Calculated properties

Crystal	Symmetry	System	Method	Remark	Result	measured
CrFeCl₃Br₃	R3	-	DFT (LDA)	doubtful: it includes the strain energy of another functional's geometry	formation energy -0.95 eV/atom	-
PbSnO₃ (lead metastannate)	Amm2	-2% uniaxial strain along [001]	DFT (PBE)	-	energy relative to the unstrained cell 2.927 meV/atom; uniaxial stress, positive in tension -3.261 GPa	-
Al₂Ga₆Te₃Se₃S₂	Pm	at 1.5 GPa	r2SCAN+D3(BJ)	-	hole mass (harmonic mean over directions) 0.318 m_e	-
VSnS4	P-3m1	-	PBE+D3(BJ)	-	volume 19.6 Å³/atom	-
Ge₃Si₃N₈	Pm	+2% uniaxial strain along [001]	DFT (PBE)	-	lattice constant a 7.864 Å; lattice constant b 3.011 Å; lattice constant c 8.058 Å; density 4.192 g/cm³; mean distance to the nearest neighbour 1.785 Å; shortest distance from N to its first shell of neighbours 1.753 Å	-
Co2ZrSi2	I4/mmm	-	MACE-MPA-0 (machine-learned potential)	-	volume 13.6 Å³/atom	-
Bi₂ScAlO₆	P-6m2	-	RPBE	-	hole mass (harmonic mean over directions) 1.487 m_e	-
CsKTe	F-43m	on the lattice of CsKSe	DFT (PBEsol)	-	shear modulus (Hill average) 2.70 GPa; Young's modulus (Hill average) 7.81 GPa; elastic constant C11 31.41 GPa; elastic constant C12 23.01 GPa; elastic constant C44 1.99 GPa	-
trigonal BaSi2	P-3m1	+1.5% shear strain between [11-20] and [0001]	WC	-	density of states within about 0.2 eV of the Fermi level 0.368 states/eV per atom; energy relative to the unstrained cell 0.918 meV/atom; shear stress 0.797 GPa	-
cotunnite-type tin(II) chloride	Pnma	-	DFT (LDA)	-	hole mass (harmonic mean over directions) 1.391 m_e	-
Pb₈S₃Se₅	Pm	-	rev-vdW-DF2	-	shortest distance from Pb to its first shell of neighbours 2.981 Å; longest distance from Pb to its first shell of neighbours 3.129 Å	-
HfTaS₂Se₂	-	two-dimensional structure	DFT (r2SCAN)	-	work function 5.07 eV	-
InCu₃O₂	R-3m	+1.2% biaxial strain in the (0001) plane	PW91	-	volume 16.6 Å³/atom	-
GeO₂ (germanium oxide)	Cc	-1.5% biaxial strain in the (001) plane	DFT (LDA)	-	mean electron effective mass 0.50 m_e	-
Sr₂HfTiO₆	Pmm2	+0.75% uniaxial strain along [100]	DFT (PBEsol)	-	energy relative to the unstrained cell 0.579 meV/atom; uniaxial stress, positive in tension 2.098 GPa	-
ScTaO₄ (scandium orthotantalate)	Cmmm	-	DFT (PBEsol)	doubtful	mean electron effective mass 0.83 m_e	-
InGaAlP₃	Cm	+1.5% biaxial strain in the (100) plane, other dimensions held	GFN1-xTB (tight binding)	-	energy relative to the unstrained cell 5.180 meV/atom; mean in-plane stress, positive in tension 2.333 GPa	-
LiInTe₂ (lithium indium ditelluride)	R3m	-	DFT (r2SCAN)	-	mean electron effective mass 0.11 m_e	-
ilmenite-type manganese(II) titanate	-	-4.5% biaxial strain in the (0001) plane	DFT (PBEsol)	-	volume 10.1 Å³/atom	unstrained MnTiO3 (R-3): volume 10.89 Å³/atom (diffraction)
GaScAl₂O₆	R3	-	DFT (PBE)	-	mean electron effective mass 0.43 m_e	-
ZrPtS₄	-	two-dimensional structure, +1% uniaxial strain in its plane, at right angles to a shortest lattice vector	DFT (PBEsol)	without LO-TO splitting	highest zone-center phonon frequency 331 cm-1	-
WS2	P63/mmc	-2.4% biaxial strain in the (0001) plane	PBE+D3(BJ)	-	energy relative to the unstrained cell 20.51 meV/atom; mean in-plane stress, positive in tension -7.992 GPa	-
Zn2SnGeO6	R3	+2% uniaxial strain along [0001]	DFT (LDA)	doubtful	hole mass (harmonic mean over directions) 2.215 m_e	-
Hf2ZrNbO8	Amm2	+3% shear strain between [001] and [010]	vdW-DF-cx	doubtful	density of states within about 0.4 eV of the Fermi level 0.302 states/eV per atom	-
GaTaC₂	P6₃mc	-	DFT (PBEsol)	-	calculated band gap 0.57 eV	-
hcp cadmium metal	P6₃/mmc	-4.5% biaxial strain in the (10-10) plane, other dimensions held	CHGNet 0.3.0 (machine-learned potential)	without LO-TO splitting	highest zone-center phonon frequency 75 cm-1	-
LiSbO3	R-3	-1.5% biaxial strain in the (11-20) plane	DFT (PBE)	-	calculated smallest direct gap 3.001 eV	-
W₃ReO₁₂	P4/mmm	-	DFT (PBE)	-	calculated band gap 0.00 eV	-
Ag3CuI4	P-43m	+1.6% biaxial strain in the (110) plane	DFT (PBE)	-	mean electron effective mass 0.17 m_e	-
TaWCrC	P-3m1	-	optB88-vdW	-	density of states within about 0.2 eV of the Fermi level 0.833 states/eV per atom	-
NiV₂	Fm-3m	-	DFT (PBE)	-	lowest optical phonon at the zone centre (negative if imaginary) 213.4 cm⁻¹	-
HfW₂Mo₃N₆	P-3m1	+0.75% biaxial strain in the (11-20) plane	DFT (PBEsol)	-	strain normal to the (11-20) plane -0.540 %	-